Compound  Space group  Case  Method  Remark  Result  measured
Mg<sub>4</sub>Au<sub>3</sub>In intermetallic  R-3m, no. 166  (10-10) surface plane, 6.8 Å film  HISS  doubtful: it includes the strain energy of another functional's geometry  surface energy per unit area 0.9 J/m^2  -
Mo2Co2Ni3Si8  R3m  As substituting for Si (site 6 of 8), 1 in 24  HSE  -  density of states N(E) averaged over approximately E<sub>F</sub> ± 0.4 eV 0.321 states/eV per atom  -
Mg3 S2 Se1 (010)  Immm, no. 71  13.2 Å film  r²SCAN  -  EA 2.6 eV  -
Cd2SnPbP4  I-4  -  LAK  -  theoretical band gap E<sub>g</sub> 0.4 eV  -
C3 N6 Sc1 Y1  Cm, no. 8  -  MACE-MPA-0 (machine-learned potential)  -  isotropic shear modulus μ (Hill approximation) 41.67 GPa; modulus of elasticity (Hill average) 111.6 GPa; maximum phonon frequency at Γ (simulation cell) 2119 1/cm; ΔE<sub>mix</sub> vs. C2/m Y<sub>2</sub>C<sub>3</sub>N<sub>6</sub> and C2/m Sc<sub>2</sub>C<sub>3</sub>N<sub>6</sub> 4.690 meV atom⁻¹; VRH Poisson's ratio 0.339; longitudinal wave speed c<sub>L</sub> in a polycrystal 7.392 km s⁻¹  -
Sc<sub>2</sub>MnS<sub>4</sub> (scandium manganese sulfide)  Fd-3m, no. 227  -  GGA-PBEsol  not the ground state  maximum atom-resolved spin moment 4.098 Bohr magnetons  ordered moment = 5.27 μB (cubic spinel, single crystal, for Mn, 1.38 K, single-crystal neutron diffraction refinement)
Zr<sub>4</sub>Ru<sub>7</sub>Ge<sub>6</sub> (zirconium ruthenium germanide)  Im-3m, no. 229  neutral missing Zr atom (VZr), 34-atom cell  GGA-PBEsol  -  density of states N(E) averaged over approximately E<sub>F</sub> ± 0.4 eV 0.687 states/eV per atom  -
Sr5Pd2Sn  Fmmm  neutral Sn interstitial, 32-atom cell, from the pure elements  r2SCAN+D3(BJ)-ATM  doubtful: a label or description may not fit the structure that was computed  defect formation energy -0.5 eV  -
GaAlS3  Cmc21  -  HSE06+D3  -  mean atomic volume 20 A^3/atom  -
Nb2Ru4LiIn  P4/mmm  -  optPBE-vdW  -  mean atomic volume 15 A^3/atom  -
Hf6IrSb2  P31m  In substituting for Sb, 1 in 6  r²SCAN  -  density of states N(E) averaged over approximately E<sub>F</sub> ± 0.4 eV 0.640 states/eV per atom  -
C1 La5 Se4  I4, no. 79  P substitutional on Se (PSe), 1 in 12  r²SCAN  -  lattice constant a 9.475 Å; c lattice constant 6.054 Å; doped-site bond distance d<sub>avg</sub>, averaged over the 6 nearest neighbours 2.972 Å; relative change in volume per atom -0.108 %  -
Ba<sub>2</sub>Zn intermetallic  I4/mmm, no. 139  (110) surface plane, 11.5 Å film  PET-OMat-S (machine-learned potential)  -  surface energy per unit area 0.3 J/m^2  -
Ge1 S4 Sc5 (110)  I4/m, no. 87  11.7 Å film  WC  doubtful: it includes the strain energy of another functional's geometry  surface energy per unit area 1.0 J/m^2  -
W<sub>5</sub>Ag<sub>3</sub> intermetallic  Immm, no. 71  -  PET-OMat-S (machine-learned potential)  -  softest optical mode frequency at q = 0 (negative if unstable) 47.38 1/cm  -
Al3 In1 P3 Sb1  R3m, no. 160  Zn substitutional on Al (ZnAl) (next to 4 P), 1 in 12  r²SCAN  -  substitution energy E<sub>sub</sub> 0.9 eV  -
Hf3 S3 Se5 Ti1  -  isolated sheet  r²SCAN  -  valence band maximum below the vacuum level 6.0 eV  -
NbPt<sub>5</sub>Pd<sub>2</sub> intermetallic  I4/mmm, no. 139  -  GGA-PBEsol  -  density of states N(E) averaged over approximately E<sub>F</sub> ± 0.4 eV 0.861 states/eV per atom  -
MoSeTe  Pnnm  sheet, 1 layer  DFT-LDA  -  valence band maximum below the vacuum level 5.4 eV  -
CoPtCu<sub>2</sub> intermetallic  P4mm, no. 99  -  r²SCAN  without LO-TO splitting  maximum zone-center phonon frequency (no LO-TO splitting) 257 1/cm  -
MgAlGaO<sub>4</sub> (magnesium aluminum gallium oxide)  Cm, no. 8  -  r2SCAN+D3(BJ)-ATM  -  theoretical band gap E<sub>g</sub> 4.0 eV  -
LaCr<sub>6</sub>S<sub>8</sub> (lanthanum chromium sulfide)  R-3, no. 148  P substitutional on S (PS) (3-fold site), 1 in 16  PET-MAD-S 1.6 (machine-learned potential)  -  substitution energy E<sub>sub</sub> 1.7 eV  -
YIrGa  Pnma  (001) surface, 15.4 Å film  r2SCAN+SOC  -  surface energy per unit area 1.6 J/m^2  -
RbKCa2Sb2  P4mm  neutral Rb vacancy, 24-atom cell  SOGGA11  doubtful  net spin magnetic moment per cell 0.005 Bohr magnetons; maximum atom-resolved spin moment 0.000 Bohr magnetons  -
Ag<sub>3</sub>Sn intermetallic  -  slab model of the (0001) surface, about 7 Å thick  GGA-PBEsol  doubtful  density of states N(E) averaged over approximately E<sub>F</sub> ± 0.2 eV 0.328 states/eV per atom  -
NbW<sub>2</sub>Mo<sub>5</sub> intermetallic  I4/mmm, no. 139  -  r2SCAN+SOC  -  density of states N(E) averaged over approximately E<sub>F</sub> ± 0.4 eV 0.463 states/eV per atom  -
Na2 P1 S4 Tl1 (100)  I-42m, no. 121  3.5 Å film  PET-OMat-S (machine-learned potential)  -  surface energy per unit area 0.3 J/m^2  -
WMoCuAl<sub>9</sub> intermetallic  P312, no. 149  Sn substitutional on Al (SnAl) (site 4 of 4), 1 in 27  r²SCAN  -  substitution energy E<sub>sub</sub> 1.0 eV  -
ScMoC<sub>2</sub> (scandium molybdenum carbide)  P6<sub>3</sub>/mmc, no. 194  (11-20) surface plane, 7.8 Å film  r²SCAN  -  density of states N(E) averaged over approximately E<sub>F</sub> ± 0.2 eV 0.558 states/eV per atom  -
NiBiAsO5  P-1  Ag substituting for Ni, 1 in 4  r²SCAN  -  theoretical highest occupied to lowest unoccupied eigenvalue gap 0.664 eV  -
Ge1 Si1 Sn2  P-3m1, no. 164  neutral missing Ge atom (VGe), 32-atom cell  GGA-PBEsol  -  density of states N(E) averaged over approximately E<sub>F</sub> ± 0.4 eV 0.286 states/eV per atom  -
Cr1 O5 P1  P4/n, no. 85  isolated sheet, 1 layer  rVV10  -  ΔE<sub>f</sub> -2.0 eV/atom  -